DFT results

VFe2Al (space group Fm-3m) | DFT (PBEsol) | bulk modulus 239 GPa
Ba2InSbO6 (space group P4/mmm) | MACE-MPA-0+D3(BJ) (machine-learned potential) | bulk modulus 119 GPa
NbMo2 (space group Fmmm) | DFT (PBE) | bulk modulus 229 GPa
ThFe2 (space group Fd-3m), lattice fixed to that of ThOs2 | DFT (PBEsol) | bulk modulus 63 GPa
WC-type NbN | DFT (PBE) | bulk modulus 314 GPa [lab value: NbN (hexagonal epsilon-NbN, P63/mmc): bulk modulus = 373.3 GPa (ceramic, 300 K, ultrasonic interferometry)]
NaZnP (space group P4/nmm) | DFT (PBE) | bulk modulus 45 GPa
ordered In0.5Ga0.5S (space group P-6m2) | PBE+D3(BJ) | bulk modulus 31 GPa
MoCrSb4 (space group P2/m) | PET-OMat-S (machine-learned potential) | bulk modulus 53 GPa